DFT results

* copper germanide Cu8Ge in I4/mmm, no. 139, external pressure of 10 GPa: r²SCAN calculated band gap Eg 0.0 eV
* bismuth lead niobium oxide BiPb2NbO6 in Amm2, no. 38: r²SCAN calculated band gap Eg 2.0 eV
* Zr3Se5Te in R3: rev-vdW-DF2 calculated band gap Eg 0.0 eV
* Ag3K3SbAs in R3m, no. 160: HSE calculated band gap Eg 1.9 eV
* V2O5 in Pbam: r²SCAN calculated band gap Eg 1.5 eV [observed: V2O5 (orthorhombic layered (Pmmn)): optical gap = 2.3 eV (single crystal, 300 K, transmission EELS)]
* ordered Mg0.25Cd0.25Zn0.25Hg0.25Se in Pmm2, no. 25: DD-RSH-CAM calculated band gap Eg 1.7 eV
* barium strontium bromide Ba2SrBr6 in P-62m, no. 189: DD-RSH-CAM calculated band gap Eg 5.9 eV
* ordered Zr0.5Ti1.5CSe in P3m1, no. 156: MS-PBEl calculated band gap Eg 0.0 eV
* intermetallic InAl2 in P-3m1, no. 164, -1% isotropic strain within the (0001) plane: r²SCAN calculated band gap Eg 0.0 eV
* calcium lanthanum nitride CaLaN in P4/nmm, no. 129, at the lattice parameters of BaLaN: HSE calculated band gap Eg 0.0 eV
* yttrium oxybromide in R-3m, no. 166, at the lattice parameters of YOCl: rev-vdW-DF2 calculated band gap Eg 3.6 eV
* Sr2PtI in P21/m: HSE calculated band gap Eg 0.0 eV